Calculated properties

| crystal | symmetry | case | functional | remark | result | expt. |
|---|---|---|---|---|---|---|
| Ta5Cr | Cmmm | (100) surface, 9.2 Å film | WC | doubtful: it includes the strain energy of another functional's geometry | γ_surf 2.69 J m⁻² | - |
| monoclinic Co2La3Ge4 | C2/m, no. 12 | - | HSE06 | - | DOS within ~0.4 eV of EF 0.360 states/eV per atom | - |
| β1-AlCu3 | Fm-3m, no. 225 | substitutional Hf on the Al site, 1-in-8 replacement | r²SCAN | - | cell parameter a 5.823 Å; avg. dopant–NN distance (8 neighbors) 2.627 Å; change in cell volume per atom 2.047 % | - |
| Ga8P3As5 | R3m | neutral P-on-Ga antisite (site 5 of 8), 48-atom cell, from the pure elements | MACE-MPA-0 (machine-learned potential) | - | energy of formation 2.16 eV | - |
| Co4Cu3Ag3Al4 | P-1 | - | MACE-MPA-0 (machine-learned potential) | - | G_VRH 46.90 GPa; E_VRH 124.6 GPa; highest Gamma-point phonon wavenumber of the calculated cell 352.1 cm^-1; Poisson's ratio (Hill) 0.329; isotropic aggregate VP 4.918 km s⁻¹; transverse sound velocity vt of the polycrystalline aggregate 2.484 km s⁻¹ | - |
| B82-AlZr2 | - | - | rev-vdW-DF2 | - | calculated bandgap energy 0.00 eV | AlZr2 (phase not stated): band gap 0 eV (metallic, no gap) |
| tetragonal AlPd4Sc5 | P4/mmm, no. 123 | (101)-oriented surface, 9.7 Å slab | v2-sregTM | - | DOS within ~0.2 eV of EF 0.785 states/eV per atom | - |
| tetragonal In3S4 | I4_1/amd, no. 141 | substitutional Fe on the In site (4-fold site), 1-in-12 replacement | HSE06 | - | total spin moment per cell 2.916 Bohr magnetons; maximum site-projected spin moment 2.904 Bohr magnetons | - |
| double perovskite NbCoSr2O6 | Fm-3m, no. 225 | substitutional La on the Sr site, 1-in-8 replacement | mTASK | - | maximum site-projected spin moment 3.072 Bohr magnetons | - |
| tetragonal lead diselenide (PbSe2) | I4/mcm, no. 140 | - | HSE06 | - | calculated lowest direct bandgap 0.760 eV | - |
| tetragonal GaCr2 | I4/mmm, no. 139 | - | TASK | - | DOS within ~0.4 eV of EF 0.691 states/eV per atom | - |
| rhombohedral Ni3Nb | R-3m, no. 166 | - | PET-OMat-S (machine-learned potential) | - | mean atomic volume 12.4 Å^3/atom | Ni3Nb (Pmmn): volume 12.32 Å³/atom (diffraction) |
| rhombohedral FeLa2LiO6 | R-3, no. 148 | substitutional Cr on the Fe site, 1-in-4 replacement | r²SCAN+rVV10 | not the ground state | calculated width of the largest electronic gap close to EF 0.587 eV; calculated energy of the lowest unoccupied state relative to the highest occupied state 0.587 eV | - |
| triclinic Cd2SSe | P-1, no. 2 | neutral Cd monovacancy (next to 2 S and 4 Se), supercell of 36 atoms | HSE06 | - | calculated width of the largest electronic gap close to EF 0.975 eV; calculated energy of the lowest unoccupied state relative to the highest occupied state 0.000 eV | - |
| CoGa2Al6 | P31m | neutral Al-on-Ga antisite, 54-atom cell, from the pure elements | rev-vdW-DF2 | doubtful: it includes the strain energy of another functional's geometry | energy of formation 0.20 eV | - |
| monoclinic V2TiSe6 | C2/m, no. 12 | 2D sheet, 1 ML | HSE06+D3(BJ) | - | calculated bandgap energy 0.00 eV | - |
| full-Heusler SnNi2Hf | Fm-3m, no. 225 | (110)-oriented surface, 4.4 Å slab | HSE06 | doubtful: it includes the strain energy of another functional's geometry | γ_surf 1.70 J m⁻² | - |
| monoclinic TiZr3B2 | Cm, no. 8 | - | PBEsol | - | DOS within ~0.4 eV of EF 0.806 states/eV per atom; G_VRH 75.42 GPa; E_VRH 190.6 GPa; highest Gamma-point phonon wavenumber of the calculated cell 655.2 cm^-1; energy of mixing ΔE_mix (reference states: Zr2B and Ti2B, both in space group C2/m) 36.37 meV atom⁻¹; Poisson's ratio (Hill) 0.263 | - |
| Hf2CSe MAX phase | - | (11-20)-oriented surface, 5.1 Å slab | HSE06 | doubtful: it includes the strain energy of another functional's geometry | γ_surf 2.25 J m⁻² | - |
| monoclinic Ge5Se2Te3 | Cm, no. 8 | neutral Ge monovacancy (site 4 of 5), supercell of 30 atoms | HSE06 | doubtful: the k-mesh, or the interpolation on it, may be too coarse | calculated width of the largest electronic gap close to EF 0.773 eV | - |
| rhombohedral NiCoLa2O6 | R-3, no. 148 | (11-20)-oriented surface, 10.9 Å slab | vdW-DF-cx | doubtful | E_vac − EF 5.18 eV | - |
| Sn2Pd6Si | - | slab model of the (10-10) surface, thickness ≈ 12 Å, indices referred to the ordered cell | OFR2 | - | DOS within ~0.2 eV of EF 0.314 states/eV per atom | - |
| rhombohedral Al4Ni2IrRu | R-3m, no. 166 | (11-20)-oriented surface, 6.2 Å slab | PBEsol | - | DOS within ~0.2 eV of EF 0.441 states/eV per atom | - |
| triclinic Sn2Ge2BSi7 | P1, no. 1 | middle dopant pair | r²SCAN+SOC | doubtful: it includes the strain energy of another functional's geometry | pair interaction energy E_int (negative values indicate attraction) 0.228 eV | - |